Simulation summary

formula, space group, lab value, theory, result
Ca3 Na3 O8 Os1, R3̄m, -, HSE06, sizes of the largest moments within atomic spheres (Os) 0.45 μB
FrCoP, C2/m, -, HSE06, sizes of the largest moments within atomic spheres (Co) 0.47 μB
Ca1 Mn1 O48 P12 Ti8, R3̄, -, HSE06, sizes of the largest moments within atomic spheres (Mn) 4.37 μB
Ca4 Ir1 O6, R3̄c, "ordered moment = 0.42 μB (for Ir, taking the moments' arrangement from a calculation, at 4 K, by neutron diffraction, on a powder)", HSE06, sizes of the largest moments within atomic spheres (Ir) 0.50 μB
elpasolite Cs₂KCrF₆, -, -, HSE06, sizes of the largest moments within atomic spheres (Cr) 2.44 μB
Fe1 O9 P3, P2₁2₁2₁, -, HSE06, sizes of the largest moments within atomic spheres (Fe) 4.13 μB
Co1 Na1 O8 S2, C2/m, -, HSE06, sizes of the largest moments within atomic spheres (Co) 3.14 μB
Cu1 O5 S2, C2/c, -, HSE06, sizes of the largest moments within atomic spheres (Cu) 0.72 μB